Simulation summary

diffusion Monte Carlo on cohesion (with LDA's fixed nodes) run on hexagonal monocalcium aluminate finished: diffusion Monte Carlo cohesive energy = 6.21 eV/atom
r2SCAN meta-GGA run on Fe2Ge (Pbcm) finished: crystallographic density Dx = 8.04 g/cm3, formation energy with respect to competing phases = 110 meV per atom, atomization energy per atom = 4.36 eV/atom, D(EF) = 0.64 per eV per atom
r2SCAN meta-GGA run on (110) Sn₂Ge surface (C2/m) finished: E_surf = 0.8 J/m2
r2SCAN meta-GGA run on clinopyroxene MgGeO3 (C2/c) finished: formation energy = -2.4 eV/atom [measured: MgGeO3 (phase not stated): formation enthalpy -1208.3 kJ/mol (298 K)]
r2SCAN meta-GGA run on (101) Ti₄Mn₂InAl surface (P4̄m2) finished: E_surf = 2.1 J/m2
r²SCAN+U run on NaV₄O₈ (P1̄), element: Na finished: average binding energy per Na atom = 2.86 eV, average potential vs. Na metal for complete Na removal = 2.86 V, volume expansion on Na insertion, relative to the empty host = 0.4 %, energy of the fully Na-extracted structure relative to competing phases = 54 meV per atom, max. strain at 100% Na removal = 1.7 %
r2SCAN meta-GGA run on Sr₃ScInSb₄ (P2₁2₁2₁) finished: formation energy = -1.0 eV/atom
r²SCAN+rVV10 run on Mn3AgAsTe2 (Imm2), (015) surface finished: E_surf = 0.5 J/m2
r2SCAN meta-GGA run on CaPd5C3 (P-3) finished: atomic volume = 14 Å³/atom
r²SCAN+rVV10 run on SmAlSF₄ (P6₃/mmc) (remark: 4f levels left out) finished: computed energy band gap = 4.5 eV
r²SCAN+rVV10 run on β-indium(III) selenide (R3̄m) finished: atomic volume = 25 Å³/atom [measured: volume 27.85 Å³/atom (diffraction)]
r2SCAN meta-GGA run on Cr5B4 (P-4m2) finished: atomic volume = 9 Å³/atom
r2SCAN meta-GGA run on ZrIr4Zn (P4/mmm), (113) surface finished: work function = 4.8 eV
r²SCAN+rVV10 run on ZrWTe4 (C2/m) finished: atomic volume = 29 Å³/atom
the RPA on formation and cohesion (on r²SCAN's orbitals) run on B2 ScPt (Pm3̄m) finished: formation energy from exact exchange plus RPA correlation (EXX+RPA) = -1.26 eV/atom, E_coh (RPA) = 6.02 eV/atom [measured: formation enthalpy -209.6 kJ/mol]
r²SCAN+rVV10 run on ZrVSbO7 (P2/c) finished: atomic volume = 14 Å³/atom
r2SCAN meta-GGA run on KNa₁₃LaTcSi₄O₂₀ (I4̄) finished: magnetization M = 0.0 Bohr magnetons per atom
r2SCAN meta-GGA run on (311) FeIr₂Be surface (Fm3̄m) finished: work function = 4.5 eV
r²SCAN+U run on Ca2MnTc3O9 (Pnma) finished: crystallographic density Dx = 5.61 g/cm3, formation energy with respect to competing phases = 13 meV per atom
r²SCAN+rVV10 run on CmSI (Pmmn) finished: bulk modulus B0 = 20 GPa
r2SCAN meta-GGA run on VCuSi (I4/mmm) finished: computed energy band gap = 0.0 eV
r2SCAN meta-GGA run on W₃Sn₂ (P3̄m1), NSP calculation finished: atomic volume = 23 Å³/atom
HSE06+D3 run on PtVSbS₆ (P1̄) finished: maximum atomic magnetic moment μ_max = 1.70 Bohr magnetons, magnetisation μ0M = 0.00 T, ferromagnetic stabilization energy relative to the lowest competing magnetic order = -11 meV per magnetic atom
r2SCAN meta-GGA run on BiPO4 (C2/c), (010) surface finished: E_surf = 0.4 J/m2